| compound | space group | case | theory | remark | volume [Å³/atom] | measured |
|---|---|---|---|---|---|---|
| MnIrCoSn | F-43m | - | SevenNet-0 (machine-learned potential) | - | 14.7 | - |
| tetragonal Mg2CuInS4 | #121 | - | DFT (PBEsol) | - | 21.6 | - |
| tetragonal HfTiPt9In | #139 | - | r2SCAN meta-GGA | - | 15.8 | - |
| Ga2Bi2S5 | P-3m1 | - | rev-vdW-DF2 | - | 22.6 | - |
| tetragonal U2OsC2 | #139 | biaxially strained by +3.6% in the (001) plane | PET-OMat-S (machine-learned potential) | - | 15.6 | - |
| tetragonal Y2SbO2 | #139 | - | DFT (PBEsol) | - | 19.1 | - |
| TiFe4Ir | F-43m | +2.4% uniaxial strain along [001] | rVV10 | - | 12.7 | - |
| rhombohedral LaRu2FeO6 | #146 | biaxially strained by +2.4% in the (0001) plane | r2SCAN meta-GGA | - | 11.8 | - |
| rhombohedral Pb4Sn3S7 | #160 | - | SevenNet-0 (machine-learned potential) | - | 26.2 | - |
| orthorhombic TaTi3C2V2 | #25 | - | PET-OMat-S (machine-learned potential) | - | 14.2 | - |
| tetragonal Hf5N4 | #87 | biaxially strained by -2.4% in the (110) plane | DFT (PBEsol) | - | 12.2 | - |
| orthorhombic ordered Hg0.75Zn0.25Se | #38 | biaxially strained by +0.5% in the (100) plane | DFT (PBEsol) | - | 27.3 | - |
| hexagonal Hg3PdGa2Al3 | #189 | - | optB88-vdW | - | 20.3 | - |
| rhombohedral Ti2ZnN | #166 | - | r2SCAN meta-GGA | - | 13.0 | - |
| tetragonal YFeB | #129 | under 8 GPa pressure | DFT (PBEsol) | - | 13.8 | - |
| tetragonal NbCu2 | #139 | - | MS2 | - | 13.5 | - |
| monoclinic Sr2Co2CP2 | #12 | - | PET-OMat-S (machine-learned potential) | - | 17.7 | - |
| orthorhombic Mn3FeCo2Ni6 | #25 | biaxially strained by +1% in the (001) plane | r2SCAN meta-GGA | doubtful: it relaxed to a cell whose proportions differ from the given one's by over 8% | 11.7 | - |
| Rh | Cmcm | - | MEAM (force field) | - | 13.9 | Rh (Fm-3m): volume 13.75 Å³/atom (diffraction) |
| trigonal InSiO3 | #162 | -1% [1-100] uniaxial strain | DFT (PBEsol) | - | 13.5 | - |
| orthorhombic LaYIr2Zn | #59 | under 4.5 GPa pressure | BEEF-vdW | - | 20.7 | - |
| rhombohedral CsICl6 | #148 | biaxially strained by -1.5% in the (0001) plane | PET-MAD-S 1.6 (machine-learned potential) | - | 31.4 | - |
| rhombohedral PtGa2SnO6 | #146 | - | DFT (PBEsol) | - | 11.3 | - |
| orthorhombic CoPtPd2 | #47 | - | EAM (force field) | - | 13.9 | - |
| BeCu2GeS4 | I-4 | - | HSE06 hybrid DFT | - | 17.3 | - |
| tetragonal K2NaGeOF5 | #107 | biaxially strained by +0.75% in the (110) plane | HSE06 hybrid DFT | - | 14.5 | - |
| tetragonal Hf4Pd5In | #123 | - | r2SCAN+SOC | - | 18.1 | - |
| cubic Sr2TiPtO6 | #225 | - | optB88-vdW | - | 12.4 | - |
| hcp Rb | P63/mmc | - | r2SCAN+rVV10 | - | 92.6 | Rb (Im-3m): volume 88.14 Å³/atom (77 K, diffraction) |
| rhombohedral Sr4Te3 | #166 | -1.6% [1-100] uniaxial strain | HSE06 hybrid DFT | - | 40.9 | - |
| cubic TiRh2Al | #225 | - | TM | - | 14.0 | - |
| Sn2Ge3C | Cm | - | SevenNet-0 (machine-learned potential) | doubtful: it relaxed to a cell whose proportions differ from the given one's by over 8% | 22.5 | - |